Formula, Space group, System, Theory, Calculated band gap [eV], lab value
trigonal Zr2S3Se, #156, -, HSE06@PBE, 1.33, -
Mg4Ir10CoNiB4, P4/m, -3.6% biaxial strain in the (001) plane, PBEsol, 0.00, -
cubic ZrO2, #225, -, HSE06@PBE, 5.42, "band gap 5.8 eV (cubic fluorite, indirect)"
orthorhombic SiGeO4, #65, -, PBEsol0, 5.82, -
trigonal Zr3S5Se, #156, -, PBE, 0.35, -
hexagonal LiInO2, #187, -, WC, 0.35, "LiInO2 (tetragonal, I41/amd): band gap 4.0 eV (powder, UV-vis diffuse reflectance)"
orthorhombic NbMoSe4, #51, at 2 GPa, r²SCAN+SOC, 0.00, -
paraelectric LiNbO3, #167, -, PBEsol, 2.55, LiNbO3 (R3c): band gap 4.0 eV (approximate value)
GeSn3O4, -, two-dimensional (2D) nanosheet, HSE06@PBE, 3.72, -
cubic GeSiO3, #221, -, PBEsol, 2.38, -
Co2NiCu, Cm, -, LDA, 0.00, -
2H-AlN, -, -1.5% uniaxial strain along [11-20], PBEsol, 4.22, "unstrained AlN (adamantine, P63mc): band gap 6.2 eV (300 K)"
trigonal YGaN2, #156, -, LDA, 0.89, -
hexagonal Mg3CdS4, #187, on the lattice of Mg3ZnS4, r2SCAN, 2.63, -
tetragonal Ge5Si, #119, -, MS2, 0.77, -
rhombohedral MgZnSn2O6, #146, +1% biaxial strain in the (11-20) plane, HSE06@PBE, 3.45, -